We ran r2SCAN meta-GGA on tetragonal Hf$_2$CN (space group No. 141) and found that its V/N is 12.1 Å³ per atom. We ran HSE06 hybrid DFT on Na2LiAs (space group P63/mmc) and found that its V/N is 21.5 Å³ per atom. We ran r²SCAN+U+rVV10 on tetragonal VBO$_4$ (space group No. 82) and found that its V/N is 13.2 Å³ per atom. When cubic NaIrTl$_2$H$_6$ (space group No. 225) is calculated with r2SCAN meta-GGA, the V/N is 13.3 Å³ per atom. When RhAs (space group Pnma) is calculated with r2SCAN meta-GGA, the V/N is 15.6 Å³ per atom. In experiments on it, the volume is 15.09 Å³/atom (diffraction). When Cs2Rb3Sr2Ta2O8F3 (space group C2/m) is calculated with PBE0, the V/N is 24.8 Å³ per atom. When LiCd2Zn2AlS6 (space group I-42d) is calculated with r²SCAN+rVV10, the V/N is 21.1 Å³ per atom. We ran r2SCAN meta-GGA on Ca3MgIr4Ge12 (space group Pm-3n) and found that its V/N is 18.4 Å³ per atom. We ran r²SCAN+rVV10 on BaCdHfTe4 (space group Ama2) and found that its V/N is 37.4 Å³ per atom. When tetragonal Sr$_4$CoNi$_3$B$_4$N$_4$ (space group No. 111) is calculated with r2SCAN meta-GGA, the V/N is 13.1 Å³ per atom. We ran r²SCAN+rVV10 on tetragonal PbBi$_2$O$_4$ (space group No. 139) and found that its V/N is 17.8 Å³ per atom. We ran HSE06 hybrid DFT on PbCu11Zn6AlGe5Se24 (space group P1) and found that its V/N is 22.8 Å³ per atom. We ran r2SCAN meta-GGA on tetragonal SrSnN$_2$ (space group No. 122) and found that its V/N is 17.0 Å³ per atom. When orthorhombic BaZn$_3$Al$_2$ (space group No. 62) is calculated with DFT-LDA, the V/N is 19.3 Å³ per atom. When monoclinic LiCa$_2$Mg$_2$AlN$_4$ (space group No. 12) is calculated with r2SCAN meta-GGA, the V/N is 12.2 Å³ per atom. We ran r2SCAN meta-GGA on trigonal ZrTa$_2$PbC$_2$ (space group No. 164) and found that its V/N is 16.1 Å³ per atom. When tetragonal Fe$_4$Ni$_5$Al$_{10}$ (space group No. 87) is calculated with r2SCAN meta-GGA, the V/N is 12.3 Å³ per atom. When NaLa(CN2)2 (space group I422) is calculated with r2SCAN meta-GGA, the V/N is 12.8 Å³ per atom. We ran HSE06 hybrid DFT on cubic GeWO$_4$ (space group No. 198) and found that its V/N is 19.2 Å³ per atom. When rhombohedral Fr$_3$SbTe$_3$ (space group No. 160) is calculated with r²SCAN+D4, the V/N is 49.1 Å³ per atom. When cubic Mg$_4$TeSe$_3$ (space group No. 221) is calculated with r²SCAN+rVV10, the V/N is 21.8 Å³ per atom. We ran r2SCAN meta-GGA on cubic Mg$_3$SbN (space group No. 221) and found that its V/N is 16.3 Å³ per atom. When SrCu6HgIn6O14 (space group R-3) is calculated with DFT (PBEsol), the V/N is 14.3 Å³ per atom. When Sr2Bi3O6 (space group Amm2) is calculated with HSE06 hybrid DFT, the V/N is 18.7 Å³ per atom.